DFT results

Calculations on a (100)-oriented surface of orthorhombic ordered In0.5Ga0.5N (Pmn21) (5.1 Å thick layer) with PBEsol yield a VBM depth below vacuum of 5.4 eV. Calculations on a (11-20)-oriented surface of trigonal ordered Mg0.5Zn0.5O (P3m1) (9.8 Å thick layer) with HSE06 yield a VBM depth below vacuum of 6.8 eV. Calculations on a (110)-oriented surface of chalcopyrite silver gallium selenide (6.3 Å thick layer) with PBE yield a VBM depth below vacuum of 5.7 eV. With PBE, we obtain for a (11-20)-oriented surface of trigonal GaNbC2 (P-3m1) (3.5 Å thick layer) a VBM depth below vacuum of 4.6 eV. Calculations on a sheet of InNbP2Br2 (Pm) (2 layers) with HSE06@PBE (remark: doubtful) yield a VBM depth below vacuum of 6.0 eV. Calculations on a (11-20)-oriented surface of trigonal ZnMg2O3 (P-3m1) (4.5 Å thick layer) with HSE06 yield a VBM depth below vacuum of 5.1 eV. Calculations on a (11-20)-oriented surface of wurtzite indium phosphide (P63mc) (8.4 Å thick layer) with HSE06@PBE yield a VBM depth below vacuum of 5.8 eV. As measured, InP (F-43m) has an ionisation energy of 5.7 eV (photoemission threshold). With LDA, we obtain for a free-standing 2D crystal of trigonal platinum disulfide (PtS2) (P-3m1) (3-layer-thick film) a VBM depth below vacuum of 5.6 eV. Calculations on a (001)-oriented surface of α-magnesium hydride (P42/mnm) (4.5 Å thick layer) with r2SCAN+D4 yield a VBM depth below vacuum of 5.3 eV. Calculations on a (010)-oriented surface of monoclinic GaIn2Sb2As (Cm) (6.7 Å thick layer) with PBEsol yield a VBM depth below vacuum of 4.7 eV. Calculations on a (11-20)-oriented surface of rhombohedral AlGa2In2P5 (R3m) (6.0 Å thick layer) with revPBE+D3(BJ) yield a VBM depth below vacuum of 5.3 eV. Calculations on a free-standing 2D crystal of rhombohedral WSSe (R3m) (3-layer-thick film) with HSE06@PBE (remark: doubtful) yield a VBM depth below vacuum of 4.0 eV. With HSE06@PBE, we obtain for a (110)-oriented surface of tetragonal RbK2Cl3 (I4/mmm) (12.7 Å thick layer) a VBM depth below vacuum of 7.2 eV. Calculations on a sheet of orthorhombic GeS (Pnma) (2 layers) with HSE06@PBE yield a VBM depth below vacuum of 5.2 eV. Measurements on GeS (orthorhombic (GeS-type, Pnma)) find an ionisation energy of 5.7 eV (photoemission). With PBEsol, we obtain for a (010)-oriented surface of monoclinic Al2In2N3As (Cm) (5.3 Å thick layer) a VBM depth below vacuum of 5.1 eV. Calculations on a (110)-oriented surface of zinc-blende ZnS (F-43m) (5.8 Å thick layer) with r2SCAN yield a VBM depth below vacuum of 6.3 eV. In the lab, the (110) surface of ZnS (F-43m) shows an ionisation energy of 7.5 eV ((110) face, photoemission).